At the HSE06 hybrid DFT level, BaSc2Se6Sr (space group Cm, No. 8) shows a computed energy gap of 2.51 eV.
At the r2SCAN meta-GGA level, Al3RuTiW (space group Amm2, No. 38) shows a computed energy gap of 0.00 eV.
At the PBEsol+D3(BJ)+SOC level, RbAu (rubidium auride) (space group Fm-3m, No. 225) shows a computed energy gap of 2.13 eV.
At the evGW0@PBEsol level, As4Rh4SSe3 (space group R3, No. 146) shows a computed energy gap of 1.65 eV.
According to HSE06 hybrid DFT, Ge (space group Cmcm) has a computed energy gap of 0.77 eV.
According to HSE06 hybrid DFT, Al4As4InSb (space group R3m, No. 160) (-0.5% equibiaxial strain in (11-20)) has a computed energy gap of 1.37 eV.
According to HSE06 hybrid DFT, KNaScSe4Y (space group P2/m, No. 10) has a computed energy gap of 2.49 eV.
At the HISS level, AlIn5P6 (space group P3m1, No. 156) shows a computed energy gap of 2.24 eV.
At the HSE06 hybrid DFT level, B2NP (space group Pmc2_1, No. 26) shows a computed energy gap of 1.86 eV.
According to HSE12, H6OsTh (space group R-3m, No. 166) (+3% equibiaxial strain in (10-10)) has a computed energy gap of 3.49 eV.
According to r2SCAN meta-GGA, C4HfNb2Ta (space group P2/m, No. 10) has a computed energy gap of 0.00 eV.
According to B1WC, AsNO (space group Cc) (on the lattice of PNO) has a computed energy gap of 4.00 eV.
At the DFT-LDA level, CuLaLuNi (space group Amm2, No. 38) shows a computed energy gap of 0.00 eV.
According to r2SCAN meta-GGA, HSeTeY (space group Pm, No. 6) has a computed energy gap of 1.27 eV.
According to DD-r2SCANH, BaBiIO2 (space group Cmcm, No. 63) has a computed energy gap of 4.88 eV.
At the r2SCAN meta-GGA level, Rh2AgGa3 (space group P4/mmm) shows a computed energy gap of 0.00 eV.
According to DFT (PBEsol), Ni2Si2Y (space group I4/mmm, No. 139) has a computed energy gap of 0.00 eV.
At the HSE06 hybrid DFT level, CdTe2Zn (space group R3m, No. 160) (+2.25% shear deformation between [1-100] and [0001]) shows a computed energy gap of 1.62 eV.
At the WC level, AuBiSr (space group P6_3/mmc, No. 194) shows a computed energy gap of 0.00 eV.
At the DD-RSH-CAM level, BeCdSeTe3Zn2 (space group Pm, No. 6) shows a computed energy gap of 2.07 eV.
When GeO2 (rutile, P42/mnm) is measured, the band gap is 4.68 eV (10 K, optical absorption). At the DD-r2SCANH level, GeO2 (space group P21/c) shows a computed energy gap of 8.05 eV.
Experimentally, ReO3 (Pm-3m) has a band gap of 0 eV (a metal, no gap). At the r2SCAN+rVV10 level, cubic rhenium trioxide shows a computed energy gap of 0.00 eV.
As measured, SrPbO3 (Pnma) has a band gap of 1.76 eV (optical). According to r2SCAN meta-GGA, orthorhombic strontium plumbate (space group Pnma, No. 62) has a computed energy gap of 1.00 eV.
At the r2SCAN meta-GGA level, K2HfBr6 (potassium hexabromohafnate) (space group C2/m, No. 12) (cell parameters taken from Tl2HfBr6) shows a computed energy gap of 3.69 eV.
According to TM, Ge2Mg (space group R-3m, No. 166) has a computed energy gap of 0.00 eV.
According to HSE06 hybrid DFT, VH (vanadium monohydride) (space group Cccm, No. 66) has a computed energy gap of 0.00 eV.
At the HSE06 hybrid DFT level, Ca2CdSr (space group P4mm, No. 99) shows a computed energy gap of 0.00 eV.
At the vdW-DF-cx level, Ca2AgSi (space group Fm-3m) shows a computed energy gap of 0.00 eV.
According to HSE06 hybrid DFT, PbSSeSr (space group P4/mmm, No. 123) has a computed energy gap of 1.41 eV.
According to QSGW, K2CaZrS4 (space group P2/m) has a computed energy gap of 3.07 eV.
According to PBE0, As4CdGe2Mg (space group I-4, No. 82) (under uniaxial strain of +2% in the [100] direction, other dimensions fixed) has a computed energy gap of 1.50 eV.
According to r2SCAN+D4, CdPS2Se (space group C2/m, No. 12) has a computed energy gap of 2.03 eV.